Calculated properties

Task: estimate the rVV10 result for ZrSnSe4 in P-3m1, No. 164 (on the lattice of ZrSnS4) (remark: without LO-TO splitting).
Answer: highest optical phonon frequency at Γ 261 1/cm

Q: What does HSE06@PBE give for CsNbO3 in P4mm, No. 99?
A: The calculated minimum direct band gap is 4.161 eV.

Q: What does r2SCAN give for KLaTi2O6 in I-42m, No. 121 (remark: doubtful)?
A: The hole effective mass (harmonic mean over directions) is 1.271 m0.

Experiment gives ZrSSe (alloy, P-3m1) a band gap of 1.32 eV (optical absorption).
Task: estimate the GW (G0W0@PBE) result for ZrSSe in P3m1, No. 156.
Answer: calculated E_g 1.16 eV

As measured, PdAl (Pm-3m) at ambient pressure has a melting point of 1918 K.
Task: estimate the r2SCAN result for CsCl-type PdAl (at 20 GPa).
Answer: density of states within about 0.2 eV of the Fermi energy 0.282 states/eV per atom, average electron speed at the Fermi level 10.64 10⁵ m/s and melting point 2685 K

In the lab, Cr (Im-3m) shows a volume of 11.99 Å³/atom (diffraction).
Q: What does r2SCAN give for hcp Cr in P63/mmc?
A: The atomic volume is 11.6 Å³/atom.

Task: estimate the EAM (force field) result for PdFe in P-6m2, No. 187.
Answer: C44 36.26 GPa, ν_VRH 0.367, longitudinal acoustic velocity (polycrystalline average) 4.685 km/s, transverse wave speed c_T in a polycrystalline solid 2.145 km/s and Θ_D (elastic) 303.7 K

As measured, unstrained TaN (ε, hexagonal, P-62m) has a band gap of 0 eV (a metal, no gap).
Q: What does PBEsol give for theta-TaN (+2.4% biaxial strain in the (0001) plane, other dimensions held)?
A: The calculated E_g is 0.00 eV.

Q: What does revTPSS give for LaNbS4 in Cm?
A: The calculated E_g is 0.00 eV.

Q: What does PET-OMat-S (machine-learned potential) give for Co3NiSiGe in Pm?
A: The atomic volume is 11.2 Å³/atom.

Task: estimate the LDA result for CsFeBr4 in P4/mmm, No. 123.
Answer: net magnetization 0.00 μB per atom

Task: estimate the r2SCAN result for MoSiO4 in Cmmm (on the lattice of MoGeO4).
Answer: maximum spin magnetic moment on a single atom 1.392 μB

Q: What does PBEsol give for LiHNb2O6 in R3, No. 146 (at 6 GPa)?
A: The atomic volume is 9.3 Å³/atom.

Q: What does PBE give for TaRuIrCo in Pmmm, No. 47?
A: The density of states within about 0.2 eV of the Fermi energy is 0.846 states/eV per atom and the average electron speed at the Fermi level is 3.866 10⁵ m/s.

Task: estimate the PBEsol+U result for rutile NiF2 (+0.8% uniaxial strain along [110]).
Answer: net magnetization 0.00 μB per atom

Q: What does PET-MAD-S 1.6+D3(BJ) (machine-learned potential) give for BiSbSeTe2 in R3m, No. 160 (-1.2% uniaxial strain along [0001])?
A: The atomic volume is 31.5 Å³/atom.

Task: estimate the LDA (VWN) result for CoPtAl2 in P4/mmm.
Answer: density of states within about 0.2 eV of the Fermi energy 0.471 states/eV per atom, average electron speed at the Fermi level 4.938 10⁵ m/s, spin polarization near E_F -0.31 % and maximum spin magnetic moment on a single atom 0.635 μB

Q: What does MACE-MPA-0 (machine-learned potential) give for Rb2TaNbO6 in Pm, No. 6 (remark: doubtful: it relaxed to a cell whose proportions differ from the given one's by over 8%)?
A: The atomic volume is 14.4 Å³/atom.

Q: What does PBEsol give for an ultrathin sheet of WMoS4 (on the lattice of WMoSe4)?
A: The E_vac − E_CBM is 4.84 eV.

Task: estimate the PBEsol result for HfNbCN in P3m1.
Answer: density of states within about 0.2 eV of the Fermi energy 0.174 states/eV per atom and average electron speed at the Fermi level 4.756 10⁵ m/s

Task: estimate the PBE+D3(BJ) result for HfSSe in P3m1, No. 156.
Answer: isotropic shear modulus μ (Hill approximation) 27.57 GPa, aggregate Young's modulus Y (VRH) 66.67 GPa, C11 132.4 GPa, C12 25.62 GPa and C13 8.66 GPa

Task: estimate the PET-OMat-S (machine-learned potential) result for AgAu2 in Immm, No. 71 (-1.5% biaxial strain in the (001) plane).
Answer: atomic volume 17.7 Å³/atom

Task: estimate the r2SCAN+SOC result for HgIn in R-3m (-1.2% biaxial strain in the (0001) plane) (remark: doubtful).
Answer: strain energy per atom 0.879 meV per atom

Measurements on unstrained BaTiSi3O9 (P-6c2) find a volume of 13.31 Å³/atom (diffraction).
Q: What does r2SCAN give for benitoite-type BaTiSi3O9 (+0.5% biaxial strain in the (10-10) plane)?
A: The atomic volume is 13.5 Å³/atom.

Q: What does PET-OMAD-S (machine-learned potential) give for tausonite (SrTiO3) (-0.8% uniaxial strain along [111])?
A: The lowest optical-branch frequency at the BZ center (negative for an imaginary mode) is -57.12 1/cm.

Q: What does PBE give for Ba2GaSbO6 in P4/mmm, No. 123?
A: The K_0 is 125 GPa.

Task: estimate the PBE result for Pb6C5Ge in P31m, No. 157.
Answer: formation enthalpy 1.30 eV per atom

Q: What does PBEsol give for Ta2Nb2Mo2C3 in C2/m, No. 12?
A: The density of states within about 0.2 eV of the Fermi energy is 0.371 states/eV per atom.

Task: estimate the r2SCAN result for CaZn3O4 in I-42m, No. 121 (+0.5% uniaxial strain along [100]).
Answer: electron effective mass 0.28 m0

As measured, RbCl (Fm-3m) has a volume of 35.60 Å³/atom (diffraction).
Q: What does r2SCAN give for rock-salt RbCl?
A: The atomic volume is 36.2 Å³/atom.

Task: estimate the r2SCAN result for MnHg3OF6 in P63mc, No. 186.
Answer: net magnetization 0.45 μB per atom

Task: estimate the PET-OMAD-S (machine-learned potential) result for Ni8GeSi7 in Cm, No. 8 (+1.6% biaxial strain in the (001) plane, other dimensions held).
Answer: strain energy per atom 6.629 meV per atom and average in-plane stress (σ_xx + σ_yy)/2 (tensile > 0) 5.337 GPa